ZrGeO4 (I41/a), Re substituting for Ge, 1 in 8 by DFT-r2SCAN => unit cell dimension a 4.900 Å, c lattice constant 10.56 Å, average distance from the dopant site to its 4 nearest neighbors 1.906 Å, change in average atomic volume 0.818 %
TaPdTe5 (Cmcm) by r2SCAN+D3(BJ) => unit cell dimension a 3.717 Å, b lattice parameter 13.47 Å, c lattice constant 15.57 Å, density 7.885 g/cc, average nearest-neighbor distance ⟨dNN⟩ 2.727 Å, mean spacing of neighbouring layers 6.734 Å [lab value: a = 3.693, b = 13.274, c = 15.602 Å (layered orthorhombic, single crystal, 296.02 K, single-crystal X-ray diffraction, on the paper's own axes)]